compound  symmetry  system  lab value  functional  result
B2 KCl  Pm-3m  -  KCl (sylvine, Fm-3m): density 1.98 g/cm³  DFT-r2SCAN  density 2.314 g/cm³; mean distance to the nearest neighbour 3.263 Å; lattice constant a 3.768 Å; mean distance from the K site to its 8 nearest neighbours 3.263 Å
ordered HfW$_{0.5}$Mo$_{0.5}$N$_2$  No. 99  -  -  DFT-PBE  density 13.15 g/cm³; mean distance to the nearest neighbour 2.189 Å; lattice constant a 3.099 Å; lattice constant c 9.111 Å; mean distance from the W site to its 6 nearest neighbours 2.212 Å
ordered TaReS$_{3.5}$Se$_{0.5}$  No. 156  -  -  PBE+D3(BJ)  density 7.918 g/cm³; mean distance to the nearest neighbour 2.436 Å; lattice constant a 3.260 Å; lattice constant c 23.64 Å; mean distance from the Re site to its 6 nearest neighbours 2.430 Å
Cd$_2$Bi$_2$Se$_5$  No. 164  -  -  rev-vdW-DF2  density 7.257 g/cm³; mean distance to the nearest neighbour 2.856 Å; lattice constant a 4.123 Å; lattice constant c 16.12 Å; mean distance from the Cd site to its 6 nearest neighbours 2.860 Å
omega-phase titanium  -  -  a = 4.625, c = 2.813 Å (ω); Ti (α, hexagonal, P63/mmc): density 4.5 g/cm³  DFT-PBEsol  density 4.849 g/cm³; mean distance to the nearest neighbour 2.667 Å; lattice constant a 4.507 Å; lattice constant c 2.795 Å; shortest distance from Ti to another atom 2.602 Å
InGaAlAs$_3$  No. 25  -  -  DFT-PBEsol  density 4.924 g/cm³; mean distance to the nearest neighbour 2.493 Å; lattice constant a 4.103 Å; lattice constant b 4.106 Å; lattice constant c 17.47 Å; mean distance from the As site to its 4 nearest neighbours 2.518 Å
orthorhombic MnNiSi  -  -  a = 5.892 Å (powder, Guinier X-ray diffraction, on the paper's own axes)  DFT-PBEsol  density 6.827 g/cm³; mean distance to the nearest neighbour 2.297 Å; lattice constant a 5.736 Å; lattice constant b 3.525 Å; lattice constant c 6.818 Å; mean distance from the Ni site to its 4 nearest neighbours 2.251 Å
cubic perovskite barium titanate  -  started as Pmmm  density 6.02 g/cm³ (cubic), a = 4 Å (cubic perovskite)  DFT-PBEsol  density 6.181 g/cm³; mean distance to the nearest neighbour 2.150 Å; lattice constant a 3.972 Å; shortest distance from Ti to another atom 1.986 Å
Sb$_3$B$_5$As$_8$  No. 6  -  -  DFT-r2SCAN  density 5.032 g/cm³; mean distance to the nearest neighbour 2.105 Å; lattice constant a 9.911 Å; lattice constant b 3.387 Å; lattice constant c 10.17 Å; β of the conventional cell 100.0 °
aluminum tantalate  No. 36  at 10 GPa  AlTaO4 (alumotantite, Pbcn) at ambient pressure: density 7.47 g/cm³  DFT-r2SCAN  density 6.742 g/cm³; mean distance to the nearest neighbour 1.817 Å; mean distance from the Al site to its 7 nearest neighbours 2.166 Å
WReSe3Te  P3m1  -  -  PBE+D3(BJ)  density 9.972 g/cm³; mean distance to the nearest neighbour 2.558 Å; lattice constant a 3.278 Å; lattice constant c 13.15 Å; mean distance from the Re site to its 6 nearest neighbours 2.624 Å
YLuO$_3$  No. 156  -  -  DFT-PBE  density 7.833 g/cm³; mean distance to the nearest neighbour 2.246 Å; lattice constant a 3.618 Å; lattice constant c 5.833 Å; mean distance from the Y site to its 4 nearest neighbours 2.247 Å
NbCo  No. 221  -  -  DFT-PBEsol  density 8.977 g/cm³; mean distance to the nearest neighbour 2.633 Å; lattice constant a 3.040 Å; mean distance from the Nb site to its 8 nearest neighbours 2.633 Å
ZnCdSnO$_3$  No. 99  -  -  r2SCAN+D3(BJ)  density 6.130 g/cm³; mean distance to the nearest neighbour 2.127 Å; lattice constant a 3.993 Å; lattice constant c 11.70 Å; mean distance from the Zn site to its 4 nearest neighbours 2.043 Å
carbon  No. 227  -3% biaxial strain in the (001) plane  unstrained C (diamond, Fd-3m): density 3.5 g/cm³ (CVD)  DFT-PBEsol  density 3.739 g/cm³; mean distance to the nearest neighbour 1.514 Å; shortest distance from C to its first shell of neighbours 1.514 Å; longest distance from C to its first shell of neighbours 1.514 Å; strain normal to the (001) plane 0.814 %
Hf2TiSe6  P-3m1  -  -  PBE+D3(BJ)  density 7.043 g/cm³; mean distance to the nearest neighbour 2.630 Å; lattice constant a 3.648 Å; lattice constant c 17.98 Å; mean distance from the Ti site to its 6 nearest neighbours 2.578 Å
SnPd$_4$Te$_5$Se$_5$  No. 156  -  -  r2SCAN+rVV10  density 7.514 g/cm³; mean distance to the nearest neighbour 2.676 Å; lattice constant a 3.945 Å; lattice constant c 25.86 Å; mean distance from the Sn site to its 6 nearest neighbours 2.933 Å
HfTaN$_2$  No. 160  -  -  DFT-PBEsol  density 11.73 g/cm³; mean distance to the nearest neighbour 2.048 Å; lattice constant a 3.388 Å; lattice constant c 16.55 Å; mean distance from the Ta site to its 4 nearest neighbours 2.046 Å
NiCuIn$_4$  No. 97  -  -  DFT-PBEsol  density 8.702 g/cm³; mean distance to the nearest neighbour 2.718 Å; lattice constant a 6.482 Å; lattice constant c 5.282 Å; mean distance from the Ni site to its 10 nearest neighbours 2.734 Å
ordered Hf$_{0.6}$Zr$_{0.4}$Se$_{1.2}$Te$_{0.8}$  No. 156  -  -  PBE+D3(BJ)  density 7.275 g/cm³; mean distance to the nearest neighbour 2.741 Å; lattice constant a 3.769 Å; lattice constant c 31.58 Å; mean distance from the Zr site to its 6 nearest neighbours 2.824 Å
GaGe2SbS5  P3m1  -  -  rev-vdW-DF2  density 4.423 g/cm³; mean distance to the nearest neighbour 2.607 Å; lattice constant a 3.767 Å; lattice constant c 15.19 Å; mean distance from the S site to its first shell of neighbours 2.675 Å
TaNiAl  No. 65  -  -  DFT-PBEsol  density 10.45 g/cm³; mean distance to the nearest neighbour 2.671 Å; lattice constant a 3.754 Å; lattice constant b 11.89 Å; lattice constant c 3.800 Å; mean distance from the Ni site to its 12 nearest neighbours 2.718 Å
ideal β-cristobalite GeO2  Fd-3m  +1% biaxial strain in the (110) plane  unstrained GeO2 (phase not stated): density 4.25 g/cm³  DFT-PBEsol  density 2.674 g/cm³; mean distance to the nearest neighbour 1.740 Å; shortest distance from Ge to its first shell of neighbours 1.738 Å; longest distance from Ge to its first shell of neighbours 1.744 Å; strain normal to the (110) plane -1.044 %
MnNiSeTe  No. 156  -  -  DFT-PBE  density 7.089 g/cm³; mean distance to the nearest neighbour 2.623 Å; lattice constant a 3.894 Å; lattice constant c 5.712 Å; mean distance from the Ni site to its 7 nearest neighbours 2.633 Å
ScBN$_2$  No. 123  -  -  DFT-PBEsol  density 3.812 g/cm³; mean distance to the nearest neighbour 2.086 Å; lattice constant a 2.951 Å; lattice constant c 4.191 Å; mean distance from the B site to its 6 nearest neighbours 2.089 Å
BaPtGe  No. 198  -  a = 6.747 Å (diffraction)  DFT-PBE  density 8.375 g/cm³; mean distance to the nearest neighbour 2.727 Å; lattice constant a 6.849 Å; mean distance from the Ge site to its 3 nearest neighbours 2.465 Å
Sr$_3$NAs  No. 62  -  -  DFT-PBEsol  density 4.530 g/cm³; mean distance to the nearest neighbour 2.691 Å; lattice constant a 7.201 Å; lattice constant b 10.11 Å; lattice constant c 7.085 Å; mean distance from the Sr site to its 2 nearest neighbours 2.581 Å
sodium niobate  No. 99  -  NaNbO3 (orthorhombic, Pbcm): density 4.55 g/cm³  DFT-PBEsol  density 4.404 g/cm³; mean distance to the nearest neighbour 2.038 Å; lattice constant a 3.916 Å; lattice constant c 4.029 Å; shortest distance from Nb to another atom 1.845 Å
Cs2AuBr4  I4/mmm  -  -  DFT-PBEsol  density 5.101 g/cm³; mean distance to the nearest neighbour 2.926 Å; lattice constant a 5.451 Å; lattice constant c 17.14 Å; mean distance from the Br site to its first shell of neighbours 2.686 Å
Sr$_2$HfPbO$_6$  No. 87  -  -  DFT-PBEsol  density 7.779 g/cm³; mean distance to the nearest neighbour 2.172 Å; lattice constant a 5.779 Å; lattice constant c 8.398 Å; mean distance from the Pb site to its 6 nearest neighbours 2.155 Å
Ba$_2$CaHf$_3$O$_9$  No. 164  -  -  DFT-r2SCAN  density 7.721 g/cm³; mean distance to the nearest neighbour 2.239 Å; lattice constant a 5.867 Å; lattice constant c 7.172 Å; mean distance from the Hf site to its 6 nearest neighbours 2.073 Å
GeSiO3  Pm-3m  -  -  DFT-PBE  density 5.249 g/cm³; mean distance to the nearest neighbour 1.955 Å; lattice constant a 3.610 Å; mean distance from the Ge site to its 12 nearest neighbours 2.553 Å